Simulation summary

compound & space group & system & functional & remark & result & experiment \\
\hline
CuAu & Pmma & - & r²SCAN & - & lattice constant a 4.493 Å; lattice constant b 2.833 Å; lattice constant c 4.568 Å & - \\
NiRh$_{4}$Si$_{2}$ & R-3m & - & PBEsol+DMFT & - & largest lasting moment of a d shell in the paramagnet 0.343 μB; largest instantaneous moment of a d shell 1.191 μB; mass enhancement of the quasiparticles 1.517 & - \\
Al$_{4}$Fe$_{3}$Mn & P4/mmm & Cr atom occupying a Fe lattice site (site 2 of 2), 1 in 12 & MACE-MPA-0 (machine-learned potential) & - & substitution energy 0.76 eV & - \\
AgNCO & Cmcm & - & r²SCAN+D3(BJ) & doubtful: it relaxed to a cell whose proportions differ from the given one's by over 8% & calculated widest gap near the Fermi level 2.316 eV; calculated gap between filled and empty levels 2.316 eV & optical gap = 4.0 eV (optical) \\